crystal & space group & system & theory & remark & result & observed \\
\hline
Ge1 Pt6 Si2 & P-6 & - & BLYP & doubtful: it includes the strain energy of another functional's geometry & energy of mixing from Pt2Ge and Pt2Si in the P-62m structure -5.515 meV/atom & - \\
4H-Ge & P63/mmc & neutral Ge vacancy (site 2 of 2), 32-atom cell, from the pure elements & DFT-PBE & doubtful & formation energy 2.17 eV & - \\
Si4 Ta1 Ti1 & F222 & (110)-oriented surface, 8.3 Å thick & RPBE & - & density of states within about 0.2 eV of the Fermi level 0.536 states/eV per atom & - \\
HfTi3N4 & P4/mmm & - & DFT-PBE & - & lattice constant a 3.075 Å; lattice constant c 8.657 Å & - \\
C1 N1 V2 & P4/mmm & (110)-oriented surface, 10.3 Å thick & DFT (r2SCAN) & - & computed band gap 0.00 eV & - \\
Hf5 Sr1 & P2/m & (110)-oriented surface, 5.6 Å thick & PET-OMat-S (machine-learned potential) & - & surface energy 0.87 J/m2 & - \\
L12 Fe3Ni & - & (111)-oriented surface, 6.0 Å thick & DFT-PBEsol & doubtful & spin polarisation near the Fermi level -62.54 %; largest spin moment on one atom 2.677 μB & - \\
α-cristobalite SiO2 & - & - & PET-OMat-S (machine-learned potential) & - & volume 15.3 Å³/atom & volume = 14.27 Å³/atom (296 K, diffraction) \\
Ni2 Pd1 Pt1 Si4 Ti4 & Pm & - & DFT-PBE & - & formation energy -0.89 eV/atom & - \\
Se3 Ta1 Te1 W1 & P3m1 & - & DFT (r2SCAN) & doubtful & density of states within about 0.4 eV of the Fermi level 0.406 states/eV per atom & - \\
Br3 Cu1 Rb1 & Pbcn & (010)-oriented surface, 12.2 Å thick & DFT (r2SCAN) & not the ground state & magnetic moment 0.20 μB/atom & - \\
Si3As3N & P63/m & (0001) surface, 7.7 Å film & DFT (r2SCAN) & - & ionization potential 4.98 eV & - \\